Calculated properties

Crystal  Space group  Case  Method  Result  observed
orthorhombic LaFeO$_3$  Pnma  Br replacing O (5-fold site), 1 in every 24 substituted  PBEsol  lattice constant a 5.465 Å; lattice constant b 7.847 Å; lattice constant c 5.500 Å; mean distance from the doped site to its 2 nearest neighbours 2.288 Å; change in volume per atom 5.989 %  -
Zn6S2Se3Te  P-4m2  -  HSE06  lattice constant a 4.026 Å; lattice constant c 16.99 Å  -
hexagonal WO$_3$  P6/mmm  -  r2SCAN  lattice constant a 7.382 Å; lattice constant c 3.797 Å  a = 7.298, c = 3.899 Å (diffraction)
rhombohedral NiCu  R$\bar{3}$m  Co replacing Ni (next to 3 Cu and 9 Ni), 6.25% Co-doped  r2SCAN  lattice constant a 2.485 Å; lattice constant c 49.04 Å; mean distance from the doped site to its 12 nearest neighbours 2.484 Å; change in volume per atom 0.233 %  -
Zn2SiO4-V  Imma  As substituting for Zn (site 2 of 3), 1 in 8  r2SCAN  lattice constant a 5.868 Å; lattice constant b 11.61 Å; lattice constant c 8.521 Å; mean distance from the doped site to its 6 nearest neighbours 2.204 Å; change in volume per atom 4.474 %  -
tetragonal HfTiMoNi  P4mm  -  r2SCAN  lattice constant a 3.197 Å; lattice constant c 6.188 Å; density 10.01 g/cm³; mean distance to the nearest neighbour 2.704 Å; shortest distance between two atoms 2.677 Å  -
monoclinic ordered In$_{0.5}$Ga$_{0.125}$Al$_{0.375}$P  Pm  Ge replacing Al (site 3 of 3), 1 in every 6 substituted  r2SCAN  lattice constant a 6.986 Å; lattice constant b 4.040 Å; lattice constant c 13.32 Å; mean distance from the doped site to its 4 nearest neighbours 2.466 Å; change in volume per atom 0.423 %  -
tetragonal CsAgCdTe$_2$  I$\bar{4}$m2  Bi replacing Te, 10% Bi-doped  r2SCAN  lattice constant a 4.622 Å; lattice constant c 16.16 Å; mean distance from the doped site to its 4 nearest neighbours 2.946 Å; change in volume per atom 0.391 %  -
rhombohedral NaScBi$_2$O$_6$  R3  Sb replacing Bi (site 1 of 2), 1 in every 8 substituted  r2SCAN  lattice constant a 5.571 Å; lattice constant c 15.50 Å; mean distance from the doped site to its 6 nearest neighbours 2.016 Å; change in volume per atom -1.034 %  -
D024 TiPd$_3$  P6$_3$/mmc  Au replacing Pd (site 1 of 2), 2.78% Au-doped  r2SCAN  lattice constant a 5.511 Å; lattice constant c 9.017 Å; mean distance from the doped site to its 12 nearest neighbours 2.784 Å; change in volume per atom 0.421 %  -
trigonal Fe$_5$Co  P$\bar{3}$m1  Zn replacing Fe (site 2 of 5), 10% Zn-doped  r2SCAN  lattice constant a 2.520 Å; lattice constant c 26.12 Å; mean distance from the doped site to its 12 nearest neighbours 2.573 Å; change in volume per atom 21.32 %  -
Hf3TiS2Se6  P3m1  Sb substituting for Se (site 4 of 6), 1 in 18  r2SCAN+D3(BJ)  lattice constant a 3.668 Å; lattice constant c 24.38 Å; mean distance from the doped site to its 3 nearest neighbours 2.887 Å; change in volume per atom -0.096 %  -
orthorhombic HfNbTi$_2$O$_8$  Pmm2  -  r2SCAN  lattice constant a 3.896 Å; lattice constant b 3.903 Å; lattice constant c 9.840 Å  -
cubic BaZrO3  Pm-3m  Y substituting for Ba, 1 in 8  PBEsol  lattice constant a 4.155 Å; mean distance from the doped site to its 12 nearest neighbours 2.840 Å; change in volume per atom -1.858 %  -
rhombohedral Ca$_2$BiSbO$_6$  R$\bar{3}$  Sn replacing Sb, 1 in every 4 substituted  r2SCAN  lattice constant a 5.862 Å; lattice constant c 14.16 Å; mean distance from the doped site to its 6 nearest neighbours 2.063 Å; change in volume per atom -0.185 %  -
tetragonal Co$_4$PtNi$_{15}$  P4/mmm  Ga replacing Co (site 1 of 2), 25% Ga-doped  PBEsol  lattice constant a 3.509 Å; lattice constant c 17.50 Å; mean distance from the doped site to its 12 nearest neighbours 2.494 Å; change in volume per atom 1.026 %  -